Computed values

DFT-PBEsol predicts that Ag2As2S3Te3 (Cm) (+1% biaxial strain in the (001) plane, other dimensions held) has a calculated E_gap of 0.00 eV. rev-vdW-DF2 gives Nb2Pd3S8 (Pbam, orthorhombic) (-2.25% biaxial strain in (001), no Poisson relaxation) a calculated E_gap of 0.57 eV. HSE06@PBE predicts that ZrSiC2 (R3m) (+1.5% uniaxial strain along [0001]) has a calculated E_gap of 1.77 eV. When InBO3 (R-3c) is measured, the band gap is 5.4 eV (powder). HSE06@PBE predicts that calcite-type InBO3 (R-3c, rhombohedral) has a calculated E_gap of 4.62 eV. In the lab, LiInO2 (I41/amd) shows an optical gap of 4.0 eV (from a Tauc plot, at an unstated temperature, by diffuse reflectance, on a powder). HSE06@PBE predicts that LiInO2 (P4/nmm) (+1.5% biaxial strain in the (001) plane) has a calculated E_gap of 2.68 eV. In the lab, unstrained SnZnSb2 (chalcopyrite, I-42d) shows a band gap of 0.4 eV. DFT-PBEsol predicts that chalcopyrite-type SnZnSb2 (ε_[001] = -0.8%, uniaxial) has a calculated E_gap of 0.00 eV. HSE06@PBE gives MoWSe2Te2 (P3m1, trigonal) a calculated E_gap of 0.98 eV. Experimentally, AgBiS2 (alloy, Fm-3m) has a band gap of 0.79 eV (photothermal deflection spectroscopy). PBE+D3(BJ) predicts that AgBiS2 (R-3m) has a calculated E_gap of 0.35 eV. GW (G0W0@PBE) predicts that WSeTe (P-6m2, hexagonal) (remark: doubtful) has a calculated E_gap of 0.93 eV. DFT-PBEsol gives Nb3TaAs2P2 (Cm, monoclinic) ((001)-plane biaxial strain: +2%) a calculated E_gap of 0.00 eV. DFT (LDA) predicts that Al4Ga2N3Sb3 (P3m1, trigonal) (pressurized to 1 GPa) has a calculated E_gap of 0.00 eV. Experiment gives unstrained TiSi (Pnma) a band gap of 0 eV (metallic, no gap). DFT-PBEsol gives TiSi (Cmmm, orthorhombic) (ε_[001] = +2%, uniaxial) a calculated E_gap of 0.00 eV. HSEsol predicts that ZnPbSSe (P-6m2, hexagonal) has a calculated E_gap of 0.00 eV. In the lab, Si3N4 (P31c) shows an optical gap of 5.6 eV (powder, diffuse reflectance edge). HSE06@PBE gives alpha-Si3N4 (P31c) a calculated E_gap of 6.10 eV. PBE0 gives Hf2ZrS4Se2 (P3m1, trigonal) ((0001)-plane biaxial strain: +1%) a calculated E_gap of 1.96 eV. rVV10 gives Ge2As2Te5 (P-3m1, trigonal) ((0001)-plane biaxial strain: +1.2%) a calculated E_gap of 0.24 eV. DFT-HSE06 predicts that Zn2SSe (P3m1) (+2% biaxial strain in the (0001) plane, other dimensions held) has a calculated E_gap of 2.43 eV. DFT-HSE06 gives Ge3Hf3N8 (P-6, hexagonal) ((0001)-plane biaxial strain: -2%) a calculated E_gap of 2.71 eV. DFT-r2SCAN gives GaIn3Y2N6 (Cm, monoclinic) a calculated E_gap of 1.18 eV. Experimentally, NiCl2 (R-3m) has a band gap of 4.7 eV. DFT-HSE06 gives CdCl2-type NiCl2 (R-3m) a calculated E_gap of 4.03 eV. RPBE predicts that WVO5 (I4mm, tetragonal) has a calculated E_gap of 0.00 eV. In the lab, unstrained ZrS3 (monoclinic, P21/m) shows an optical gap of 2.17 eV (single crystal, optical transmission). rVV10 gives ZrS3 (P21/m, monoclinic) ((001)-plane biaxial strain: +2%) a calculated E_gap of 1.27 eV. HSE06@PBE predicts that MoW2O9 (Cmmm, orthorhombic) (shear strain of +2.25% between the [001] and [010] directions) has a calculated E_gap of 1.85 eV. r²SCAN+rVV10 predicts that Sn2HfGeO8 (Pm, monoclinic) (at the lattice parameters of HfTi2GeO8) has a calculated E_gap of 2.61 eV.